Calculated properties

Cs2SeI4 (space group I4/mmm), cell parameters taken from Cs2TeI4 / SCAN+rVV10 / calculated band gap 1.80 eV
WCu4 (space group I4/m) / PBEsol / K0 201 GPa
zincblende Si0.5Ge0.5 (space group F-43m) / r2SCAN / length of lattice vector a 5.545 Å / crystallographic density Dx 3.923 g/cm3 / average nearest-neighbor distance 2.401 Å / mean bond length at the Ge site for 4-fold coordination 2.401 Å
MgSc2HfO6 (space group R-3) / MACE-MPA-0 (machine-learned potential) / lowest Γ-point phonon frequency excluding acoustic modes (imaginary reported as negative) 132.8 cm^-1
CsYSe2 (space group P-3m1) / vdW-DF2 / V/N 35.1 Å3/atom
PdAuIn2 (space group P4/mmm), at 10 GPa / r2SCAN / length of lattice vector a 3.255 Å / unit cell dimension c 6.545 Å / crystallographic density Dx 12.76 g/cm3 / average nearest-neighbor distance 2.803 Å / shortest Pd nearest-neighbour distance 2.782 Å / largest Pd–ligand distance in the first coordination shell 2.782 Å
Be3CdS2Se2 (space group R3m), on the lattice of Be3ZnS2Se2 / DD-r2SCANH / calculated band gap 2.47 eV
Sn6S5Se (space group C2/m) / r2SCAN (remark: without LO-TO splitting) / ω_max(Γ) 209 cm^-1
indium antimonide (InSb) (space group I4/m), cell parameters taken from InBi / r2SCAN (remark: doubtful) / DOS within ~0.2 eV of EF 0.475 states/eV per atom
Y3LuB4 (space group Cm) / PET-OMAD-S (machine-learned potential) / transverse elastic wave velocity in the polycrystal 2.981 km/s / Debye temperature from elastic constants 380.0 K
Mo4CuPt3 (space group Amm2) / PBEsol / V/N 14.6 Å3/atom
Ag3Sc2Au2Zn (space group P-4m2) / SevenNet-l3i5 (machine-learned potential) / G_VRH 21.55 GPa / Hill Young's modulus EH 60.36 GPa / C11 122.0 GPa / C12 80.14 GPa / C13 96.94 GPa / C33 124.3 GPa
Ca2CuN2 (space group C2/m) / r2SCAN / V/N 15.6 Å3/atom
CaPd2Ga3 (space group P6/mmm) / PET-MAD-S 1.6 (machine-learned potential) (remark: without LO-TO splitting) / ω_max(Γ) 244 cm^-1
SO2 (space group Fdd2) / PET-OMAD-S (machine-learned potential) / V/N 22.3 Å3/atom; vs expt.: SO2 (Aea2): volume 18.45 Å³/atom (143 K, diffraction)
LiCdSb (space group P63mc) / PET-OMat-S (machine-learned potential) / C44 11.84 GPa / νH 0.272 / longitudinal acoustic velocity (polycrystalline average) 2.949 km/s / transverse elastic wave velocity in the polycrystal 1.651 km/s / Debye temperature from elastic constants 186.7 K